First-principles data

With PBEsol, we obtain for SnSrS2 (Pm, no. 6) (at the lattice parameters of SrGeS2) a calculated direct band gap of 0.506 eV.
Calculations on ScBi2O4F (C2/m, no. 12) with PBE0 yield a calculated direct band gap of 4.709 eV.
Calculations on Li3NbO4 (I-42m) with DSH yield a calculated direct band gap of 9.061 eV.
Calculations on ilmenite-type ZnSiO3 (R-3) (at 2.5 GPa) with r²SCAN+D3(BJ) yield a calculated direct band gap of 5.169 eV.
With PBE0+SOC, we obtain for TlMgRbF4 (I4mm, no. 107) ((001) plane strained biaxially by +2.4%) a calculated direct band gap of 5.962 eV.
Calculations on ordered MgSe0.5Te0.5 (R3m, no. 160) ((0001) plane strained biaxially by -2.4%) with v2-sregTM yield a calculated direct band gap of 2.057 eV.
With PBEsol, we obtain for Ca5AsP7 (Cm) a calculated direct band gap of 0.952 eV.
With rVV10, we obtain for PtCl3I (C2/m) a calculated direct band gap of 0.474 eV.
With LDA, we obtain for ordered Sn0.125Si0.875 (I-42m, no. 121) a calculated direct band gap of 0.528 eV.
Calculations on Sn4HfS6Se4 (P3m1, no. 156) with DSH yield a calculated direct band gap of 1.957 eV.
Calculations on ordered Mg0.75Cd0.25O (C2/m, no. 12) with DD-r²SCANH yield a calculated direct band gap of 5.883 eV.
Measurements on unstrained AgAlTe2 (chalcopyrite, I-42d) find a band gap of 2.27 eV (direct). With SCAN+rVV10, we obtain for silver aluminum ditelluride (AgAlTe2) (Pmn21, no. 31) ((100) plane strained biaxially by +1.6%) (remark: doubtful: the gap is so narrow that the bands may be crossed or inverted) a calculated direct band gap of 0.207 eV.
With DD-RSH-CAM, we obtain for B3NP2 (Imm2, no. 44) (uniaxial strain ε = +3.6% along [001]) a calculated direct band gap of 2.045 eV.
Calculations on boron monoselenide (BSe) (R-3m, no. 166) with GW (G0W0@r²SCAN) (remark: doubtful: the cell may not be fully relaxed) yield a calculated direct band gap of 4.177 eV.
Calculations on CdLi2SiSe2STe (Cm, no. 8) with DD-r²SCANH yield a calculated direct band gap of 3.328 eV.
Calculations on ZnPb3Se4 (I-42m, no. 121) with HISS yield a calculated direct band gap of 1.223 eV and a reciprocal of the direction-averaged inverse hole effective mass of 0.475 mₑ.
With BEEF-vdW, we obtain for Cs2Pt3Se4 (Fmmm) a calculated direct band gap of 1.396 eV.
With DSH, we obtain for half-Heusler RuZrTe (uniaxial strain ε = +1.6% along [111]) a calculated direct band gap of 1.428 eV.
Measurements on unstrained TeO2 (alpha-TeO2 (paratellurite), P41212) find a smallest direct gap of 3.79 eV (powder, diffuse reflectance spectroscopy). With optB88-vdW, we obtain for γ-tellurium(IV) oxide (P212121, no. 19) (strained +3% in shear between [010] and [001]) (remark: doubtful: it relaxed to a cell whose proportions differ from the given one's by over 8%) a calculated direct band gap of 2.855 eV.
With mBEEF, we obtain for TiSiO4 (I-4m2) a calculated direct band gap of 2.855 eV.
Calculations on HfSiC2 (Pmc21, no. 26) ((001) plane strained biaxially by -3.6%) with BLYP yield a calculated direct band gap of 0.617 eV.
With HSE06, we obtain for Mg2K2PSb (P4mm, no. 99) a calculated direct band gap of 1.928 eV.
Calculations on scandium dioxide (ScO2) (Immm, no. 71) with mTASK yield a calculated direct band gap of 5.051 eV.
With AM05, we obtain for SnGeSTe (R3m) a calculated direct band gap of 0.195 eV.
With DD-r²SCANH, we obtain for Rb3PSe4 (I-43m) (on the lattice of Rb3SbSe4) a calculated direct band gap of 4.040 eV.
With HSE06, we obtain for BaLi4Sb2 (R-3m, no. 166) (at the lattice parameters of Li4BaAs2) a calculated direct band gap of 1.391 eV.
Calculations on chalcopyrite ZnSiSb2 with HISS yield a calculated direct band gap of 1.656 eV.
Calculations on HInS2 (R3m, no. 160) with r²SCAN yield a calculated direct band gap of 2.610 eV.
With HSE06, we obtain for AlLuGa2S6 (R3, no. 146) a calculated direct band gap of 2.141 eV.
Calculations on InAuZr (F-43m, no. 216) with PBEsol yield a calculated direct band gap of 0.514 eV.
With PBEsol, we obtain for YScAlN3 (P3m1) (+2.4% uniaxial strain along [1-100]) a calculated direct band gap of 1.391 eV.
Calculations on MgBe2SeS2 (Cc) (-1.2% uniaxial strain along [001]) with PBE0-1/3+SOC yield a calculated direct band gap of 5.158 eV, an E(ε) − E(0) of 0.851 meV/atom and an axial stress under uniaxial loading (tensile positive) of -1.280 GPa.